DFT results

LaCuIrGe2 in I-4m2
functional: SevenNet-0 (machine-learned potential)
atomic volume: 19.0 A^3/atom

monoclinic Ta2SnO6 in C2/c, monoclinic, niobium replacing tantalum, 1 in 8
functional: HSE06 hybrid DFT
a-axis lattice constant: 17.28 Å
b-axis length: 4.862 Å
c-axis lattice parameter: 5.563 Å
⟨d⟩ from the doped site to its 6 NNs: 2.007 Å
ΔV/V (per-atom volumes): -0.096 %

orthorhombic Ti7WCu8 in Amm2, orthorhombic
functional: r2SCAN meta-GGA
a-axis lattice constant: 3.129 Å
b-axis length: 6.150 Å
c-axis lattice parameter: 23.34 Å

hexagonal TiWCo4 in P-6m2, hexagonal
functional: DFT (PBEsol)
a-axis lattice constant: 4.639 Å
c-axis lattice parameter: 7.525 Å

Hf2TiVO8 in Pmmm, neutral V-on-Hf antisite (site 2 of 2), 36-atom cell, from the pure elements
functional: r2SCAN meta-GGA
remark: doubtful
formation energy: 3.71 eV

GeSi2 in Fmmm, neutral Ge vacancy (next to 2 Ge and 2 Si), 60-atom cell
functional: HSE06 hybrid DFT
calculated energy of the lowest unoccupied state relative to the highest occupied state: 0.000 eV

NbPd7 in I4/mmm, (100) surface, 3.9 Å film
functional: r2SCAN meta-GGA
N(E) within ~0.2 eV of EF: 0.585 states/eV per atom

tetragonal RuIr3 in I4/mmm, tetragonal
functional: HSE06 hybrid DFT
N(E) within ~0.4 eV of EF: 0.650 states/eV per atom

rhombohedral Ti6CSb in R-3, rhombohedral, bismuth replacing antimony, 1 in 4
functional: DFT (PBEsol)
energy of substitution: 0.96 eV

tetragonal NpCu2Ge2 in I4/mmm, tetragonal
functional: PBEsol+SOC
N(E) within ~0.2 eV of EF: 1.173 states/eV per atom
largest atomic spin magnetic moment: 3.272 μ_B
highest atom-resolved orbital moment mL in absolute value: 3.360 μ_B
observed: ordered moment 1.2 μB (ThCr2Si2 type, for Np)

(11-20)-oriented trigonal Cs3RbNa2As2 surface in P3m1, trigonal, 5.4 Å film
functional: WC
E_vac − E_CBM: 0.80 eV

Pb4SnS5 in I4/m, (110) surface, 6.6 Å film
functional: HSE06 hybrid DFT
E_vac − E_CBM: 2.98 eV

tetragonal Cu2HgSnS4 in I-42m, tetragonal
functional: HSE06 hybrid DFT
calculated Eg: 0.85 eV
observed: optical gap 0.9 eV (at an unstated temperature)

trigonal Hf3Zr3PdSb2 in P31m, trigonal, neutral vacant zirconium site, 27-atom cell
functional: DFT (PBEsol)
N(E) within ~0.4 eV of EF: 0.814 states/eV per atom

monoclinic MnNiSe3S in Cm, monoclinic
functional: rev-vdW-DF2
enthalpy of formation: -0.41 eV atom⁻¹

ZrMnGe2 in P4/nmm
functional: DFT (PBEsol)
remark: without LO-TO splitting
maximum zone-center phonon frequency (no LO-TO splitting): 299 cm^-1